hexagonal BaBiCu (P-6m2, #187); r2SCAN; V/N: 30.9 Å³ per atom; vs experiment: BaBiCu (P63/mmc): volume = 30.43 Å³/atom (diffraction)
orthorhombic AgPdRhZr (Pmmm, #47); HSE06; wavenumber of the lowest-lying optical phonon at the Brillouin zone centre (negative if imaginary): 116.2 cm⁻¹
PtAg5 (P4/mmm); PBEsol; basal-plane ρe-ph at 300 K: 2.647 micro-ohm cm; ρph(300 K) along c: 3.214 micro-ohm cm; electron-phonon mass enhancement parameter λ: 0.150; electron mean free path (EMFP) at 300 K: 36.35 nm
2Ha-Se2Ta, uniaxial ε_[1-100] = +1.6%, ε⊥ = 0; HSE06+D3(BJ) (remark: without LO-TO splitting); highest phonon wavenumber at q = 0 (without LO–TO splitting): 280 cm⁻¹
NiAs-type AlAs (P63/mmc, #194), uniaxial strain ε = +1% along [0001]; AM05; wavenumber of the lowest-lying optical phonon at the Brillouin zone centre (negative if imaginary): 154.8 cm⁻¹
trigonal BrO6PdRb (P312, #149); r2SCAN; ΔHf: -0.32 eV per atom
tetragonal In2MgSe4 (I-42m, #121), (110) in-plane biaxial strain of +1.6%; PBEsol; V/N: 28.4 Å³ per atom
tetragonal Cu2RuW (I4/mmm, #139); WC; average DOS within approximately ±0.2 eV of the Fermi level: 0.576 states/eV per atom; mean Fermi velocity ⟨vF⟩: 4.894 10⁵ m/s